DFT results

DFT-r2SCAN predicts that tetragonal Fe2Ga5 (space group I4/mmm, tetragonal) has a mean atomic volume of 15.7 Å3/atom. r²SCAN+rVV10 predicts that rhombohedral Ga2HfF6 (space group R-3, rhombohedral) has a density of 4.82 g cm⁻³, a signed distance to the hull of all other phases (positive above) of 170 meV atom⁻¹ and a cohesive energy per atom of 4.99 eV per atom. DFT-HSE06 predicts that LaLuO3 (space group C2/m) has a mean atomic volume of 14.5 Å3/atom. DFT-r2SCAN gives K2CrO4 (space group P-3m1) a mean atomic volume of 17.4 Å3/atom. When K2CrO4 (Pnma) is measured, the volume is 16.84 Å³/atom (diffraction).